First-principles data

| crystal | symmetry | system | method | result | measured |
|---|---|---|---|---|---|
| La2SeS2(01-11) surface | P-3m1 | - | r2SCAN+rVV10 | surface energy γ 0.61 J m-2 | - |
| KScGe2O6 | C2/c | - | an independent-particle absorption spectrum (r2SCAN, shifted to HSE06's gap) | theoretical absorption onset offset E_onset − Eg 0.34 eV; Δn(589 nm) 0.052; n at 589 nm 1.78 | - |
| IrSbS | Pca2_1 | - | r2SCAN+rVV10 | atomic volume 18.5 Å^3/atom | volume = 18.23 Å³/atom (diffraction) |
| Na6Hf2O7 | P-1 | - | r2SCAN | r2SCAN Boltzmann-transport lattice thermal conductivity κl along the best-conducting direction at 300 K 5.13 W/m·K | - |
| NaGaGe2O6 clinopyroxene | - | - | r2SCANh | net magnetic moment μ 0.00 μB per atom | - |
| Sc4CoZn3(110) surface | Im-3m | - | r2SCAN | surface energy γ 1.45 J m-2 | - |
| BaMg2O3 | Immm | - | r2SCAN's bands fitted to HSE06's (with spin-orbit coupling) | electronic band gap used (HSE06 hybrid functional, spin-orbit effects included) 4.71 eV | - |
| KCaBiCl6 | P-31c | - | HSE06 | theoretical lowest direct bandgap 5.27 eV; calculated density 2.76 g/cc; E_compound − E_competing phases -12 meV atom⁻¹ | - |
| ZnTa2O6 | P4_2/mnm | - | Boltzmann equation in r2SCAN | wave-like tunneling fraction of the lattice thermal conductivity at 300 K calculated with r2SCAN 15.06 %; max-to-min anisotropy ratio of the phonon thermal conductivity at 300 K from r²SCAN BTE calculations 1.14; lowest principal lattice thermal conductivity at 300 K from the phonon Boltzmann equation with r2SCAN force constants 4.15 W/m·K; mean relative phonon linewidth at 300 K (r2SCAN) 4.2 %; Tr(κL)/3 at 300 K from DFT (r2SCAN) and the Boltzmann transport equation 4.53 W/m·K | - |
| Ta5Si3N(10-11) surface | P6_3/mcm | - | r2SCAN | work function Φ 4.05 eV | - |
| γ-Ca2GeO4 | - | temperature: 300 | HSE06 | component of the lattice thermal conductivity tensor along c at 300 K (DFT-HSE06, BTE) 7.45 W/m·K | Ca2GeO4 (cunyite, Pnma): thermal conductivity = 0.03 W/(cm K) (298 K, Cr4+-doped laser crystal) |
| Ag2Ga2Se3S | C2 | (101) surface | r2SCAN | surface energy γ 0.40 J m-2 | - |